Computed values

AlGa₃Sc₂N₆ (Cmmm, #65)
functional: DD-PBE0
computed electronic band gap: 1.5 eV

SbSBr (C2/m, #12)
functional: HSE06+D3
remark: without LO-TO splitting
highest Γ-point phonon frequency: 339 cm-1

SnHfS₄ (C2/m, #12)
functional: HSE06+D3(BJ)
computed electronic band gap: 0.8 eV

BiScS₃ (R3c, #161), under uniaxial strain of -0.8% in the [1-100] direction
functional: PET-OMAD-S (machine-learned potential)
lowest optical-branch frequency at the BZ center (negative for an imaginary mode): 57.87 cm-1

Ga₃Cu₂ (P-3m1, #164), under uniaxial strain of +0.75% in the [0001] direction
functional: LDA (VWN)
density of states within about 0.2 eV of the Fermi energy: 0.378 states/eV per atom

C40 CrSi₂ (P6₂22, #180), biaxially strained by -1% in the (0001) plane
functional: DFT (r2SCAN)
remark: without LO-TO splitting
highest Γ-point phonon frequency: 500 cm-1
experiment: unstrained CrSi2 (P6422): highest zone-centre phonon 456 cm⁻¹ (single crystal, 295 K, circularly polarised Raman)

Pt₃Rh (P4/mmm, #123)
functional: DFT (PBEsol)
volume per atom: 15 Å^3/atom

Sc₄Sb₃Se (Pm-3m, #221)
functional: BEEF-vdW
Voigt-Reuss-Hill Poisson ratio ν_VRH: 0.251
v_L (polycrystal): 4.706 km/s
polycrystalline transverse sound velocity: 2.715 km/s
Debye characteristic temperature from elastic data: 308.2 K

NaTlS (P3m1)
functional: DFT (PBEsol)
computed smallest direct gap: 1.569 eV

TaAsS (P2₁/c, #14)
functional: DFT (PBEsol)
computed electronic band gap: 0.0 eV

NaLaBi2O6 (R3)
functional: hybrid DFT (HSE06)
computed smallest direct gap: 2.141 eV
hole effective mass (harmonic mean over directions): 0.967 m₀

ZnLa₃ (P4/mmm, #123)
functional: DFT (LDA)
computed electronic band gap: 0.0 eV

CoGeSTe (Cm, #8)
functional: DFT (r2SCAN)
computed electronic band gap: 0.0 eV

Ge₂SSe₂Te (P3m1, #156), in the unit cell of Zr₂SSe₂Te
functional: hybrid DFT (HSE06)
computed electronic band gap: 0.0 eV

PtCdH₆ (R-3, #148)
functional: rSCAN
remark: doubtful: it includes the strain energy of another functional's geometry
formation energy per atom: 0.0 eV per atom

YLiCs₂I₆ (Fm-3m, #225)
functional: SevenNet-0 (machine-learned potential)
formation energy per atom: -1.6 eV per atom

TeSe₂ (C2, #5), biaxially strained by -0.75% in the (010) plane
functional: HSE06+D3(BJ)
computed electronic band gap: 1.2 eV

InZrSc₂ (P4/mmm, #123)
functional: DFT (PBEsol)
density of states within about 0.4 eV of the Fermi energy: 0.963 states/eV per atom

zinc-blende SnGe, biaxially strained by -2.25% in the (110) plane
functional: DFT (LDA)
computed electronic band gap: 0.0 eV

TlLiMg₂Se₄ (Cm, #8)
functional: hybrid DFT (HSE06)
computed electronic band gap: 1.4 eV

BiNaK₂ (P6₃/mmc, #194), biaxially strained by -2% in the (0001) plane
functional: MACE-MPA-0 (machine-learned potential)
ΔE vs. the undeformed cell: 3.683 meV per atom
half-trace of the in-plane stress tensor (compression negative): -0.720 GPa

LiCuIn2Te4 (I-42m)
functional: DFT (PBEsol)
bulk modulus K: 37 GPa

GaIr₂TiLa (I-4m2, #119)
functional: DFT (r2SCAN)
volume per atom: 19 Å^3/atom

Co₂ZrAs₂ (I4/mmm, #139)
functional: DFT (r2SCAN)
remark: without LO-TO splitting
highest Γ-point phonon frequency: 322 cm-1